crystal & space group & case & functional & remark & result & observed \\
\hline
ordered Cd$_{0.5}$Zn$_{0.5}$SiSb$_{0.5}$P$_{1.5}$ & P1, No. 1 & - & r²SCAN & - & volume 22.0 Å³/atom & - \\
Cs$_{2}$TeCl$_{2}$Br$_{4}$ & I4/mmm, No. 139 & - & PBEsol & - & bulk modulus 11 GPa & - \\
ScInN2 & P-4m2 & - & PBEsol & - & highest zone-centre vibration of the computed cell 622.5 cm⁻¹; energy of mixing from InN and ScN in the F-43m structure 6.144 meV/atom & - \\
TiHf$_{2}$Te$_{6}$ & P$\bar{3}$m1, No. 164 & (0001) plane strained biaxially by +2% & r2SCAN+D3(BJ) & - & lattice constant a 3.987 Å; lattice constant c 19.77 Å; density 7.143 g/cm³; mean distance to the nearest neighbour 2.858 Å; shortest distance from Te to its first shell of neighbours 2.807 Å; longest distance from Te to its first shell of neighbours 2.884 Å & - \\
Al$_{2}$RhPt$_{3}$Y$_{2}$ & P3m1, No. 156 & - & PET-OMat-S (machine-learned potential) & without LO-TO splitting & highest zone-center phonon 297 cm-1 & - \\
Mn$_{4}$MgSe$_{2}$Te$_{3}$ & I$\bar{4}$m2, No. 119 & - & r²SCAN & - & largest spin moment on one atom 4.627 μB & - \\
β-InSe & P63/mmc & -1% uniaxial strain along [1-100] & DD-r2SCANH & - & theoretical band gap 1.71 eV & unstrained InSe (P63/mmc): band gap 1.34 eV (12 K, photoluminescence) \\
AlCuRuNb & F$\bar{4}$3m, No. 216 & - & HSE06 & - & lowest optical phonon at the zone centre (negative if imaginary) 118.8 cm⁻¹ & - \\
ordered Cd$_{0.75}$Zn$_{0.25}$Se$_{0.75}$Te$_{0.25}$ & Cm, No. 8 & under uniaxial strain of -1.5% in the [100] direction & HSE06 & - & lowest optical phonon at the zone centre (negative if imaginary) 32.49 cm⁻¹ & - \\
Al2BP2As & P3m1 & -0.5% biaxial strain in the (0001) plane & r²SCAN & - & lattice constant a 3.692 Å; lattice constant c 9.237 Å; density 3.071 g/cm³; mean distance to the nearest neighbour 2.183 Å; shortest distance from B to its first shell of neighbours 1.969 Å; longest distance from B to its first shell of neighbours 1.969 Å & - \\
Be$_{4}$CsP$_{3}$ & P4/mmm, No. 123 & under an applied pressure of 8 GPa & HSE06 & - & theoretical smallest direct gap 1.280 eV & - \\
Na$_{6}$OTe$_{2}$ & P$\bar{3}$m1, No. 164 & - & r²SCAN & - & theoretical smallest direct gap 2.059 eV & - \\
ZnAu$_{2}$SiSe$_{2}$S$_{2}$ & C2, No. 5 & in the unit cell of Ag$_{2}$ZnSiSe$_{2}$S$_{2}$ & PBEsol & doubtful & mean distance from the Au site to its 4 nearest neighbours 2.598 Å & - \\
TlKRb$_{2}$Cl$_{4}$ & P2/m, No. 10 & - & LDA & - & elastic Debye temperature 172.9 K & - \\
ordered Cd$_{0.2}$Hg$_{0.4}$Zn$_{0.4}$Se & I$\bar{4}$m2, No. 119 & (001) plane strained biaxially by -2% & r²SCAN & - & energy relative to the unstrained cell 3.619 meV/atom; mean in-plane stress, positive in tension -1.113 GPa & - \\
Al$_{3}$Ni$_{5}$ & Cmmm, No. 65 & - & HSE12s & - & volume 11.2 Å³/atom & - \\
RhScLiP & F$\bar{4}$3m, No. 216 & - & PBEsol & - & formation energy -0.91 eV/atom & - \\
Ga$_{2}$ZrSi & P4/mmm, No. 123 & - & HSE06 & - & elastic constant C33 114.6 GPa; elastic constant C44 45.75 GPa; Poisson's ratio (Hill average) 0.371; longitudinal speed of sound in a polycrystal 4.831 km/s; transverse speed of sound in a polycrystal 2.185 km/s; elastic Debye temperature 286.9 K & - \\
AgMgCsTe$_{2}$ & Cmme, No. 67 & - & optPBE-vdW & - & hole mass (harmonic mean over directions) 0.768 m_e; shear modulus (Hill average) 7.17 GPa; Young's modulus (Hill average) 18.74 GPa; Poisson's ratio (Hill average) 0.307; longitudinal speed of sound in a polycrystal 2.354 km/s & - \\
NbBiSn$_{2}$O$_{6}$ & R3, No. 146 & - & r2SCAN+rVV10 & - & lowest optical phonon at the zone centre (negative if imaginary) 47.08 cm⁻¹ & - \\
NbVZrN$_{3}$ & P3m1, No. 156 & in the unit cell of ZrTiNbN$_{3}$ & HSE06 & - & theoretical band gap 0.00 eV & - \\
Hf2TiS2Se4 & P3m1 & -1.5% biaxial strain in the (0001) plane & r2SCAN+rVV10 & - & density of states within about 0.2 eV of the Fermi level 0.090 states/eV per atom & - \\
Zn$_{3}$Se$_{2}$Te & Imm2, No. 44 & under biaxial strain of +3% in the (001) plane, other dimensions fixed & r²SCAN & - & static dielectric constant 11.0 & - \\
TiRh2Cu & P4/mmm & - & PET-OMat-S (machine-learned potential) & - & elastic constant C44 112.8 GPa; Poisson's ratio (Hill average) 0.327; longitudinal speed of sound in a polycrystal 5.510 km/s; transverse speed of sound in a polycrystal 2.792 km/s; elastic Debye temperature 388.8 K & - \\
ordered InP$_{0.2}$As$_{0.4}$Sb$_{0.4}$ & Imm2, No. 44 & - & optB88-vdW & - & theoretical band gap 0.00 eV & - \\
ordered Ga$_{0.4}$Al$_{0.6}$Bi & I$\bar{4}$m2, No. 119 & - & PET-OMat-S+D3(BJ) (machine-learned potential) & without LO-TO splitting & highest zone-center phonon 305 cm-1 & - \\
Al$_{3}$P$_{2}$As & I$\bar{4}$m2, No. 119 & under biaxial strain of +1.5% in the (001) plane, other dimensions fixed & PBEsol & without LO-TO splitting & highest zone-center phonon 422 cm-1 & - \\
PdNiCo$_{4}$Y$_{6}$ & I4/mmm, No. 139 & under uniaxial strain of +1.2% in the [100] direction & r2SCAN+rVV10 & - & magnetic moment 0.19 μB/atom & - \\
Pb$_{2}$CGe & P3m1, No. 156 & - & PET-MAD-S 1.6 (machine-learned potential) & - & volume 25.3 Å³/atom & - \\
Ag2CdPbS2Se2 & Fmm2 & +1.2% shear strain between [100] and [010] & PBEsol & - & theoretical band gap 0.00 eV & - \\
Ca$_{2}$MgF$_{6}$ & P$\bar{3}$1m, No. 162 & under uniaxial strain of -3% in the [0001] direction & r²SCAN & without LO-TO splitting & highest zone-center phonon 441 cm-1 & - \\
Pd2B & Pnnm & -1.2% biaxial strain in the (100) plane & PBEsol & - & lowest optical phonon at the zone centre (negative if imaginary) 98.44 cm⁻¹ & - \\